r²SCAN gives ordered Si0.1Ge0.9 (I-4m2, no. 119) a calculated energy band gap of 0.56 eV. HSE06 predicts that cubic antiperovskite SnCa3O (biaxially strained by -0.75% in the (111) plane) has a mean atomic volume of 22.2 Å³ per atom. As measured, unstrained SnCa3O (Pm-3m) has a volume of 22.59 Å³/atom (diffraction). rVV10 predicts that Zr3S3Se2Te (P3m1, no. 156) (-2.4% (0001) biaxial strain, out-of-plane dimension fixed) has a density of electronic states g(E) within roughly 0.2 eV on either side of the Fermi level of 0.237 states/eV per atom, a strain energy E_s of 12.11 meV/atom and a direction-averaged in-plane stress σ_ip (positive for tension) of -3.486 GPa. rVV10 predicts that ordered Sn1.5Ge0.5O3 (R3, no. 146) has a highest zone-center phonon frequency of the computed cell of 579.7 1/cm and a ΔE_mix vs. R-3 Sn2O3 and R-3 Ge2O3 of 30.84 meV/atom. MACE-MPA-0 (machine-learned potential) predicts that TaTlK2Se4 (I-42m, no. 121) (remark: without LO-TO splitting) has a top zone-centre optical mode of 264 1/cm. AM05 gives MgGeN2 (R3m, no. 160) (remark: without LO-TO splitting) a top zone-centre optical mode of 803 1/cm. PBEsol predicts that Ag2B2TeS2Se (C2, no. 5) (biaxially strained by +2.4% in the (001) plane) has a mean atomic volume of 18.3 Å³ per atom. HSE06 predicts that SrS2 (I4/mcm) has a calculated lowest direct bandgap of 3.031 eV.